Calculated properties

r2SCAN+D4 gives CeH2P2O6 (space group P-3m1, trigonal) a volume of 14 Å^3/atom. In experiments on CeH2P2O6 (P-3m1), the volume is 14.28 Å³/atom (293 K, diffraction).